DFT results

Q: What does r2SCAN give for Ti2NiAs2 [P63/mmc]?
A: The nearest-neighbour Ni–As distance is 2.22 Å and the nearest-neighbour Ti–As distance is 2.58 Å.

Q: What does r²SCAN+rVV10 give for Gd₂SbI₂ [P3̄m1]?
A: The EF-referenced center of mass of the occupied Sb 5p partial DOS is -2.94 eV, the electron occupation of the 5p subshell per iodine atom is 5.2 and the EF-referenced center of mass of the occupied I 5p partial DOS is -4.45 eV.

Task: estimate the r²SCAN+U result for La3BiCu2O8 [P4mm].
Answer: electron occupation of the 6p subshell per bismuth atom 1.3, occupied Bi 6p band center relative to the valence band maximum -3.54 eV, electron occupation of the 3d subshell per copper atom 9.3, occupied Cu 3d band center relative to the valence band maximum -4.05 eV, electron occupation of the 2p subshell per oxygen atom 4.9 and occupied O 2p band center relative to the valence band maximum -2.01 eV

Q: What does r2SCAN give for the lutetium tantalum oxide LuTa₃O₉ [P2₁/m]?
A: The elastic stiffness constant C11 is 266 GPa, the elastic stiffness constant C12 is 55.3 GPa, the elastic stiffness constant C13 is 124 GPa, the elastic stiffness constant C22 is 416 GPa, the elastic stiffness constant C23 is 34.2 GPa and the elastic stiffness constant C33 is 284 GPa.

Q: What does r2SCAN give for the lanthanum yttrium palladium germanide LaYPd₅Ge₂ [P4/mmm]?
A: The modulus of rigidity (G) is 37.4 GPa, the Young's modulus (Y) is 102 GPa, the negative ratio of transverse to axial strain is 0.36, the density ρ is 9.06 g/cm^3, the bulk modulus is 119 GPa and the universal anisotropy is 0.24.

Task: estimate the r2SCAN result for Rb2LiCuH4 [Fddd].
Answer: electron occupation of the 4p subshell per rubidium atom 6.0, occupied Rb 4p band center relative to the valence band maximum -11.62 eV, electron occupation of the 3d subshell per copper atom 9.8, occupied Cu 3d band center relative to the valence band maximum -1.45 eV, electron occupation of the 1s subshell per hydrogen atom 1.5 and occupied H 1s band center relative to the valence band maximum -2.72 eV

Task: estimate the r2SCAN result for the Ta-Nb-W-Mo compound TaNbWMo [P4mm].
Answer: modulus of rigidity (G) 80.2 GPa, Young's modulus (Y) 217 GPa, negative ratio of transverse to axial strain 0.35, density ρ 13.8 g/cm^3, bulk modulus 242 GPa and universal anisotropy 0.43
When TaNbWMo (alloy, Im-3m) is measured, the Young's modulus is 220 GPa (296 K, static compression test). When TaNbWMo (bcc, Im-3m) is measured, the density is 13.75 g/cm³ (as-cast, near-equiatomic).

Q: What does r2SCAN give for Sc2Cu5Al5 [Pmmm]?
A: The E_form is -0.40 eV/atom.